Calculated properties

[r2SCAN+rVV10] Nb1 O8 Sc2 Ta1 [I4̄]: computed direct band gap = 4.181 eV
[PBE] ordered Sc₀.₅In₀.₅N [R3̄m], ε_biax = +3.6% in the (0001) plane, all other strains zero: computed direct band gap = 1.908 eV
[PW91] SiGeO4 [P21/c], +2.25% biaxial strain in the (001) plane: computed direct band gap = 2.841 eV
[r2SCAN0] Cu2 Ga1 O4 Sc1 [P3̄m1], under 12 GPa (remark: doubtful: the step to a band edge, which was taken from another method's bands, may not hold here): computed direct band gap = 4.668 eV
[HSE06] As3 Ga1 In2 [P3m1], biaxially strained by +3% in the (0001) plane (remark: doubtful: the step to a band edge, which was taken from another method's bands, may not hold here): computed direct band gap = 0.432 eV
[HSE06@PBE] Ge6 Se1 Te5 [Cm], biaxially strained by -1% in the (001) plane: computed direct band gap = 1.005 eV
[LDA] bismuth telluride bromide [P6₃mc]: computed direct band gap = 1.059 eV [measured: BiTeBr (P3m1): smallest direct gap 0.59 eV (absorption edge)]
[HSE06] ordered Mg₀.₅Zn₀.₅O [Pmc2₁], uniaxial strain ε = +3% along [100]: computed direct band gap = 3.793 eV [measured: Mg0.5Zn0.5O (alloy, P63mc): band gap 4.5 eV (film)]
[WC] ordered SnS₁.₄Se₀.₆ [P3m1], P3m1 ordering, 10% unlike pairs: computed direct band gap = 0.905 eV
[B3LYP] RbI [P63/mmc], at 1 GPa, started as wurtzite: computed direct band gap = 5.087 eV [measured: RbI (rocksalt, Fm-3m) at ambient pressure: band gap 6.1 eV]
[PBE] Ta2O5 [Pmm2], -1% biaxial strain in the (001) plane: computed direct band gap = 2.718 eV [measured: unstrained Ta2O5 (Amm2): band gap 4.0 eV (powder, diffuse reflectance)]
[HSE06] rhombohedral lead zirconium oxide [R3m]: computed direct band gap = 4.173 eV
[HSE03] La2 Mn2 O3 Se2 [I4/mmm]: computed direct band gap = 2.783 eV, largest local spin magnetic moment μ_spin = 4.007 μB [measured: ordered moment 4.15 μB (for Mn, at 6 K, by neutron powder diffraction)]
[WC] InAlN2 [R3m]: computed direct band gap = 0.911 eV [measured: Al0.5In0.5N (alloy, wurtzite, P63mc): optical gap 2.56 eV (film, sputtered on sapphire, degenerate n-type 10^20-10^21 cm-3, Burstein-Moss shifted)]
[PBEsol+D3(BJ)] InGaAlAs3 [Imm2]: computed direct band gap = 0.474 eV
[PBEsol] N8 O6 Sc1 Si6 Y3 [Cm], +1% uniaxial deformation along [100], cell otherwise fixed: computed direct band gap = 2.934 eV
[LDA] Mg1 O4 Sn2 Zn1 [P4/nmm], under 2 GPa: computed direct band gap = 1.472 eV
[B3LYP] cadmium(II) telluride, biaxially strained by -1.2% in the (001) plane: computed direct band gap = 1.534 eV [measured: unstrained CdTe (F-43m): band gap 1.5 eV (bulk)]
[HSE06] Ge2Sb2Se5 [Cm]: computed direct band gap = 0.397 eV
[r2SCAN] ordered Mg₀.₅Zn₀.₅Te [Cm]: computed direct band gap = 2.148 eV
[HSE06@PBE] HfZr3S8 [Amm2]: computed direct band gap = 1.994 eV
[PBE] Ba1 Ca1 O6 Ti2 [P4/mmm]: computed direct band gap = 2.026 eV
[GW (G0W0@PBE)] beryllium sulphide [F4̄3m], constrained to the BeSe lattice: computed direct band gap = 5.811 eV
[GW (G0W0@PBE)] C2 Pb1 Si1 [R3m]: computed direct band gap = 1.518 eV